According to r²SCAN, BaCaAg2As2 [P-3m1] has an average volume per atom of 24.9 Å³/atom.
According to GGA-PBEsol, Pt4Rh [I4/m] has an average volume per atom of 14.7 Å³/atom.
According to MACE-MPA-0 (machine-learned potential), TlSrB2O6 [R-3] has an average volume per atom of 13.6 Å³/atom.
At the r²SCAN+D3(BJ) level, Nb2Hf2S7Te [Pm] shows an average volume per atom of 21.8 Å³/atom.
At the GGA-PBEsol level, SiGeC2 [P3m1] shows an average volume per atom of 11.1 Å³/atom.
At the PET-OMAD-S+D3(BJ) (machine-learned potential) level, C8H6BrN [P-1] shows an average volume per atom of 10.8 Å³/atom. As measured, it has a volume of 12.22 Å³/atom (296 K, diffraction).
At the rigid-ion Morse (force field) level, NiCr2TiO6 [R3] shows an average volume per atom of 10.0 Å³/atom.
At the GGA-PBEsol level, AlFe2Ti [P4/mmm] shows an average volume per atom of 12.0 Å³/atom.
According to PET-OMAD-S (machine-learned potential), TiAgLaO4 [P4/nmm] (at 9 GPa) has an average volume per atom of 12.4 Å³/atom. When TiAgLaO4 (P4/nmm) at ambient pressure is measured, the volume is 13.31 Å³/atom (diffraction).
At the GGA-PBEsol level, β-Mn-type Al2Mo3C (-1.6% uniaxial strain along [111]) shows an average volume per atom of 13.2 Å³/atom.
According to r²SCAN, Al7Pd2Y3 [R-3m] has an average volume per atom of 18.8 Å³/atom.
At the SevenNet-0 (machine-learned potential) level, ZrTi5Sn2O [Cm] shows an average volume per atom of 16.9 Å³/atom.